Computed values

When CdF₈Sr₃ in Pm-3m is calculated with HSE06@PBE, the calculated energy band gap is 6.8 eV.

We ran PBE+rVV10L on an ultrathin sheet of S₆TiWZr and found that its density of electronic states g(E) within roughly 0.2 eV on either side of the Fermi level is 0.565 states/eV per atom.

When Si₄Ta₂TiW in Pmm2 is calculated with r2SCAN, the cell volume per atom is 15 Å^3/atom.

We ran MS2 on β-quartz GeO₂ in P6₂22 (at 4 GPa) and found that its cell volume per atom is 16 Å^3/atom. Experiment gives GeO2 (P42/mnm) at ambient pressure a volume of 9.23 Å³/atom (diffraction).

When In₃P₂Sb in P3m1 is calculated with LDA, the bulk modulus B_0 is 60 GPa.

We ran PBE on Cr₂P₄PdRu in P-3m1 ((0001) biaxial strain, ε = +1.2%) and found that its perpendicular strain ε_⊥ along the (0001) normal is -1.178 %.

When B3 OZn is calculated with RPBE, the formation energy from the elements is -1.3 eV atom⁻¹. In the lab, OZn (P63mc) shows a formation enthalpy of -348.28 kJ/mol (298.15 K).

We ran SevenNet-0 (machine-learned potential) on Al₅Co₃Ru₂ in P-6m2 and found that its elastic stiffness coefficient c44 is 33.56 GPa, its Poisson's ratio (Voigt–Reuss–Hill average) is 0.332, its longitudinal sound velocity v_l (polycrystalline) is 5.277 km s⁻¹, its S-wave velocity of the polycrystalline material is 2.644 km s⁻¹ and its Debye characteristic temperature from elastic data is 365.6 K.

We ran optB86b-vdW on B2 AlCo and found that its cell volume per atom is 11 Å^3/atom.

We ran PBE+D3(BJ) on demicheleite-(Br) (BiBrS) and found that its calculated density is 6.628 g cm⁻³, its average nearest-neighbour interatomic distance is 2.769 Å, its lattice parameter a is 8.153 Å, its cell length b is 4.054 Å, its c-axis length is 9.730 Å and its average of the 2 shortest interatomic distances from the Br site is 3.046 Å. Experiment gives BiBrS (Pnma) a density of 6.83 g/cm³ (298 K, X-ray) and a = 8.155, b = 4.064, c = 9.86 Å (powder X-ray diffraction, on the paper's own axes).

We ran PBE on CoFeMnNi in P4mm and found that its cell volume per atom is 12 Å^3/atom.

When AlInN₂ in P3m1 is calculated with LDA (remark: doubtful), the mean high-frequency relative permittivity is 6.257.

We ran GW (G0W0 from PBE) on cubic O₃SrTi in Pm-3m (uniaxially strained by +1.5% along [111]) and found that its calculated minimum direct band gap is 3.667 eV. In the lab, unstrained O3SrTi (cubic perovskite, Pm-3m) shows a smallest direct gap of 3.75 eV.

When C₂Hf₃N₃SiZr₃ in Cm ((001) biaxial strain, ε = +0.8%) is calculated with PBEsol, the maximum first-shell bond length around carbon is 2.386 Å and the perpendicular strain ε_⊥ along the (001) normal is -0.576 %.

When Br₃K₄P₃ in Cm (at 1.5 GPa) is calculated with PBE, the maximum first-shell bond length around potassium is 3.821 Å and the relative volume change is -16.58 %.

We ran AM05 on CaFeMnP₂ in I-4m2 (remark: doubtful: it includes the strain energy of another functional's geometry) and found that its formation energy from the elements is -0.9 eV atom⁻¹.

When Bi2RuFeO6 in R3 is calculated with HSE06 (remark: doubtful), the net magnetization is 0.4 μ_B/atom.

When FeNi₆V in Cmmm is calculated with SevenNet-0 (machine-learned potential), the G_Hill is 58.83 GPa and the VRH Young's modulus is 157.7 GPa.

We ran LDA on rocksalt SZr and found that its elastic stiffness coefficient c44 is 31.98 GPa, its Poisson's ratio (Voigt–Reuss–Hill average) is 0.315, its longitudinal sound velocity v_l (polycrystalline) is 6.371 km s⁻¹, its S-wave velocity of the polycrystalline material is 3.313 km s⁻¹ and its Debye characteristic temperature from elastic data is 429.3 K.

When GeO₄Sn in P2/c (biaxially strained by +2% in the (001) plane, cell otherwise fixed) is calculated with HSE06@PBE, the calculated energy band gap is 2.4 eV.

We ran Stillinger-Weber (force field) on Cd₃Se₄Zn in Pmc2₁ and found that its energy per atom referenced to the P21 atomic arrangement is -0.752 meV per atom.

When C₄NbTa₂Ti in P2/m (uniaxially strained by +0.8% along [010]) is calculated with MACE-MPA-0 (machine-learned potential), the E_strained − E_unstrained is 1.064 meV per atom and the uniaxial stress (tension positive) is 3.869 GPa.

We ran MACE-MPA-0 (machine-learned potential) on Ti3Cu2Al2 in I4mm and found that its cell volume per atom is 15 Å^3/atom.

We ran LDA on MgZnTe2 in P-4m2 (remark: without LO-TO splitting) and found that its highest optical phonon frequency at Γ is 281 cm^-1.